Calculated properties

We ran r2SCAN+rVV10 on Au5SbS4 (space group P-1) and found that its ΔEf is -0.1 eV/atom. When Nb4S5 (space group R3m) (reaction: anode_Li) is calculated with the RPA on a reaction (on r2SCAN's orbitals, with some energies from r2SCAN+rVV10) (remark: from its rivals), the RPA-calculated mean Li half-cell voltage on discharge to 0.05 V is 1.23 V. We ran r2SCAN+U on PrFeO₃ (space group No. 62) and found that its ΔEf is -2.8 eV/atom. Experimentally, it has a formation enthalpy of -1365 kJ/mol (compiled experimental thermochemistry). When MgNbO₃ (space group No. 161) (double counting: following, bands: r2scan, kelvin: 600) is calculated with r2SCAN+DMFT at 600 K, the magnetic-ion share of the DMFT DOS at the gap edge where that share is smaller (0 if gapless or if a wide band sets the gap) is 0.00 %. We ran r2SCAN meta-GGA on the (110) face of Cs₃SiSe₃ (space group No. 12) (remark: may be polar) and found that its specific surface energy is 0.3 J/m². We ran r2SCAN meta-GGA on FeHgSn₂ (space group No. 187) and found that its average volume per atom is 22 Å3/atom. When Nb2HgZn2Al2Si2 (space group P-1) is calculated with r2SCAN meta-GGA, the ΔEf is -0.2 eV/atom. When fluorite-type MgF2 (space group Fm-3m) is calculated with r2SCAN meta-GGA, the ΔEf is -3.7 eV/atom. As measured, MgF2 (P42/mnm) has a formation enthalpy of -1124.2 kJ/mol (298 K). We ran r2SCAN meta-GGA on Sc₂Ta₃Ir₅ (space group No. 11) and found that its ΔEf is -0.8 eV/atom. When Fe₆SnSb (space group No. 187) (double counting: fixed, bands: r2scan, kelvin: 600) is calculated with r2SCAN+DMFT at 600 K with a fixed double counting, paramagnetic, the computed paramagnetic-phase band gap from dynamical mean-field theory is 0.0 eV, the largest dynamically screened local magnetic moment along a single axis in the paramagnetic phase (DMFT) is 1.81 Bohr magnetons and the max. local √⟨m_z²⟩ (DMFT) is 2.35 Bohr magnetons. When the (113) surface of Ba2Fe3PdAs4 (space group P42/mcm) is calculated with r2SCAN meta-GGA, the specific surface energy is 0.7 J/m². When SmBe₂ScS₅ (space group No. 36) is calculated with r2SCAN+rVV10 (remark: 4f moments left out), the magnetic moment per atom is 0.0 Bohr magnetons per atom. When CrNi₂Ir (space group No. 51) is calculated with r2SCAN meta-GGA, the mass density is 12.46 g/cm^3, the formation energy with respect to competing phases is 71 meV/atom, the cohesive energy per atom is 5.03 eV/atom and the DOS at EF is 1.03 per eV per atom. When LiZn₂ScS₄ (space group No. 160) is calculated with r2SCAN meta-GGA, the mass density is 3.26 g/cm^3, the formation energy with respect to competing phases is 64 meV/atom and the cohesive energy per atom is 3.98 eV/atom. When Bi₂SiSe₅ (space group No. 14) is calculated with r2SCAN+rVV10, the computed bandgap energy is 1.1 eV. We ran r2SCAN+U on ScAlZrO₅ (space group No. 2) (no spin) and found that its average volume per atom is 11 Å3/atom.